Simulation summary

1. orthorhombic Al<sub>2</sub>Bi<sub>3</sub>In<sub>2</sub>P (Pmm2, No. 25): MACE-MPA-0+D3(BJ) (machine-learned potential) lowest optical phonon at the zone centre (negative if imaginary) 32.53 cm⁻¹
2. monoclinic AlO<sub>4</sub>Ta (C2/m, No. 12), -2.25% [010] uniaxial strain, lateral dimensions fixed: HSE06@PBE calculated smallest direct gap 6.466 eV
3. 6H-CSi (P6<sub>3</sub>mc, No. 186), initial space group P63mc, form 2: DFT-PBEsol lowest optical phonon at the zone centre (negative if imaginary) 139.4 cm⁻¹, mean electronic relative permittivity 7.182, long-wavelength refractive index (mean over directions) 2.680, birefringence (extraordinary less ordinary index) 0.046 [expt.: electronic permittivity = 6.52 (6H), refractive index = 2.67 (α, 6H), size of the birefringence = 0.043 (6-layer polytype, at 589 nm, Thibault's sodium-light value)]
4. Cu2InScO4 (P-3m1): DFT-PBE (remark: without LO-TO splitting) top optical phonon 699 cm⁻¹
5. rhombohedral Cr<sub>2</sub>LaO<sub>6</sub>Y (R3, No. 146), ε_[0001] = +2%, uniaxial: HSE03 calculated band gap 4.15 eV
6. TiBr2, sheet, on the lattice of ZrBr2: DFT-PBEsol calculated smallest direct gap 0.342 eV
7. trigonal Bi<sub>2</sub>GeSb<sub>2</sub>Te<sub>7</sub> (P3m1, No. 156), (0001) in-plane biaxial strain of -2.4%: PBE0@PBE calculated smallest direct gap 1.033 eV
8. trigonal ordered Hg<sub>0.5</sub>Zn<sub>0.5</sub>Se (P3m1, No. 156): DFT-PBE shear modulus (Hill average) 17.91 GPa, Young's modulus (Hill average) 47.76 GPa, elastic constant C11 68.94 GPa, elastic constant C12 36.99 GPa, elastic constant C13 31.78 GPa, elastic constant C33 93.35 GPa
9. orthorhombic ordered In<sub>0.5</sub>Al<sub>0.5</sub>As (Amm2, No. 38): optB88-vdW density of states within about 0.2 eV of the Fermi level 0.513 states/eV per atom, mean Fermi velocity 6.461 10⁵ m/s
10. monoclinic GeSiW (Cm, No. 8), (001) in-plane biaxial strain of -1%: DFT-PBE volume 14.3 Å³ per atom
11. tetragonal AgInO<sub>2</sub> (P4/mmm, No. 123): PBEsol+D3 (remark: doubtful: it includes the strain energy of another functional's geometry) energy of formation -0.42 eV per atom
12. monoclinic ordered Sn<sub>0.5</sub>GeSi<sub>1.5</sub>N<sub>4</sub> (Pm, No. 6), (001) in-plane biaxial strain of +3.6%: DFT-PBEsol mean electron mass 0.32 electron masses
13. PbSiCl6 (C2), +2.4% uniaxial strain along [100]: PBE+D3(BJ) lattice constant a 6.845 Å, lattice constant b 11.81 Å, lattice constant c 6.099 Å, density 3.288 g/cm³, mean distance to the nearest neighbour 2.313 Å, shortest distance from Cl to its first shell of neighbours 2.214 Å
14. Sr2VReS6 (Fm-3m): DFT (r2SCAN) density of states within about 0.2 eV of the Fermi level 0.527 states/eV per atom, largest spin moment on one atom 0.001 μB
15. hexagonal BN (P-6m2, No. 187): rev-vdW-DF2 lattice constant a 2.511 Å, lattice constant c 6.477 Å, density 2.331 g/cm³, mean distance to the nearest neighbour 1.449 Å, shortest distance from B to its first shell of neighbours 1.449 Å, longest distance from B to its first shell of neighbours 1.449 Å [expt.: a = 2.504, c = 6.674 Å (α-BN, graphite type); BN (phase not stated): density = 2.25 g/cm³ (ceramic, 0 to 5% porosity)]
16. monoclinic CrCsP<sub>2</sub>Se<sub>7</sub> (C2, No. 5), +1% [100] uniaxial strain, lateral dimensions fixed: PBE0 largest spin moment on one atom 3.159 μB